1. orthorhombic TaRuO$_{4}$ (space group No. 65): PET-OMat-S (machine-learned potential) (remark: without LO-TO splitting) highest phonon wavenumber at q = 0 (without LO–TO splitting) 704 cm^-1
2. cubic AuCd (space group No. 221), same cell size and shape as AuZn: rVV10 (remark: without LO-TO splitting) highest phonon wavenumber at q = 0 (without LO–TO splitting) 173 cm^-1
3. orthorhombic ordered Ga$_{0.5}$Al$_{0.5}$P$_{0.5}$As$_{0.5}$ (space group No. 25), -2.4% [010] uniaxial strain, lateral dimensions fixed: GGA-PBEsol (remark: without LO-TO splitting) highest phonon wavenumber at q = 0 (without LO–TO splitting) 439 cm^-1
4. alpha-Ga, ε$_{biax}$ = -4.5% in the (001) plane: GGA-PBEsol (remark: without LO-TO splitting) highest phonon wavenumber at q = 0 (without LO–TO splitting) 251 cm^-1 [observed: unstrained Ga (Cmce): highest zone-centre phonon 246 cm⁻¹ (Raman scattering)]